## NaNCO in R3m
SCAN results
volume per atom: 13.5 Å^3/atom
expt.: volume 13.93 Å³/atom (diffraction)

## layered hexagonal ScN
PET-MAD-S 1.6 (machine-learned potential) results
mean phonon thermal conductivity κph at a temperature of 300 K: 70.39 W m⁻¹ K⁻¹
lattice contribution to the thermal conductivity normal to the c axis at 300 K: 46.04 W m⁻¹ K⁻¹
κph ∥ c at 300 K: 119.1 W m⁻¹ K⁻¹
average lattice thermal conductivity of the isotopically pure crystal at 300 K: 70.41 W m⁻¹ K⁻¹
expt.: ScN (cubic, Fm-3m): thermal conductivity 27.9 W/(m K)

## β-Li3N in P63/mmc
PET-OMAD-S (machine-learned potential) results
stiffness matrix element C44: 48.11 GPa
Poisson's ratio (Voigt–Reuss–Hill average): 0.207
longitudinal wave velocity of the polycrystalline aggregate: 8.987 km/s
isotropic aggregate VS: 5.464 km/s
elastic-constant Debye temperature TD: 883.4 K
expt.: Li3N (alpha, hexagonal, P6/mmm): Debye temperature 670 K (single crystal, calorimetric, heat-pulse relaxation calorimetry)

## TiSi₂C₃ in I4̄m2, #119
GGA-PBE results
remark: doubtful
electron band mass: 0.31 m0

## fluorite-type LuH₂
GGA-PBEsol results
remark: doubtful
DOS within ~0.4 eV of EF: 0.178 states/eV per atom

## gallium phosphide (GaP)
LDA results
volume per atom: 20.1 Å^3/atom
expt.: volume 20.24 Å³/atom (diffraction)

## Ru₂CuAl intermetallic in I4̄m2, #119, lattice fixed to that of Ag₂CuAl
GGA-PBEsol results
computed energy band gap: 0.00 eV

## niobium phosphide (NbP) in P6̄m2, #187
r²SCAN results
remark: doubtful
ρ(300 K): 24.0 μΩ-cm
expt.: NbP (non-centrosymmetric tetragonal, I41md): resistivity 33 μΩ cm (single crystal, 300 K, electrical transport)

## 2H-SiC in P6₃mc, #186, (0001)-plane biaxial strain: +1%
GGA-PBE results
strain energy: 3.368 meV/atom
avg. in-plane stress (+ = tension): 5.614 GPa

## KAlSi in F-43m
GGA-PBEsol results
remark: doubtful: the gap is so narrow that the bands may be inverted
direction-averaged hole mass mh (harmonic mean): 0.077 m0

## Al₂NP in R3̄m, #166
PET-OMAD-S (machine-learned potential) results
lowest q = 0 optical phonon frequency ν_opt (minus sign if imaginary): 229.5 1/cm

## ordered MgS₀.₅Te₀.₅ in P4̄m2, #115
PBE+U results
volume per atom: 28.2 Å^3/atom

## ordered Ge₀.₂₅Si₀.₇₅ in R3m, #160
GGA-PBEsol results
bulk modulus: 88 GPa

## half-Heusler ScNiBi
HSE results
computed energy band gap: 0.28 eV

## rock salt YS in Fm3̄m, #225, ε_[110] = +1%, uniaxial
GGA-PBE results
volume per atom: 21.2 Å^3/atom
expt.: unstrained YS (Fm-3m): volume 20.65 Å³/atom (diffraction)

## AlB₃As₄ in P4̄3m, #215
PET-OMAD-S (machine-learned potential) results
bulk modulus: 108 GPa